First-principles data

compound	space group	method	remark	result	measured
MgO₂	P6₃/mmc, #194	HSE06	-	low-frequency dielectric constant 6.0	-
Ba₂MgMoO₆	Fm-3m, #225	HSE06	-	calculated min. direct gap 3.51 eV	band gap 2.7 eV (powder, diffuse reflectance)
AcGe	Cmcm, #63	r²SCAN	-	largest atom-resolved magnetic moment 0.13 μ_B; magnetisation μ0M 0.09 T; absolute spin polarisation at the Fermi level 11 %; FM stabilisation energy against the most favourable competing order 19 meV per magnetic atom	-
SrB₂S₄	R-3, #148	r²SCAN	-	formation energy from the elements -1.09 eV per atom	-
Hg2WO4	I222	r²SCAN+D4	-	total magnetic moment per atom 0.00 μB/atom	-
Tl2TeO3	P-3m1	r²SCAN	-	formation energy from the elements -0.94 eV per atom	-
CuScS₂	P3m1, #156	r²SCAN	without LO-TO splitting	highest-frequency Γ mode without LO–TO splitting 371 1/cm	-
Cu₂MoSe₄	I-42m, #121	r²SCAN	-	mean atomic volume 24.5 Å³/atom	-
NaScTi₂O₆	Pmc2₁, #26	HSE06	-	mean atomic volume 10.3 Å³/atom	-
MgIn₂Se₄	P-1, #2	r²SCAN	-	total magnetic moment per atom 0.00 μB/atom	-
Pb(HCO2)(OH)	P-1	r²SCAN	-	mass density 5.08 g/cm³; energy above the convex hull of competing phases 107 meV atom⁻¹; E_coh 4.44 eV per atom	-
Na₃HO	R-3m, #166	rev-vdW-DF2	-	mass density 1.88 g/cm³; energy above the convex hull of competing phases 34 meV atom⁻¹	-
Ac₄BiSb₃O₄	Pmm2, #25	r²SCAN+rVV10	-	plasma energy (minimum over polarisation directions) 0.71 eV; α_sol (flat surface) 39 %; plasmonic quality factor −ε1/ε2 at 633 nm 3.00; spectral reflectance at 633 nm 67 %; daylight transmittance at a film thickness of 10 nm 81 %; polarization contrast in reflectance at 633 nm 68 points	-
Mn4AlB4	Immm	r²SCAN	-	modulus of rigidity (G) 152.7 GPa; Young's modulus of elasticity 346 GPa	-
Sc₂TcAl	P4/mmm, #123	r²SCAN	-	mean atomic volume 18.0 Å³/atom	-
Ti₂TaMo₄	R-3m, #166	r²SCAN	-	mean atomic volume 16.0 Å³/atom	-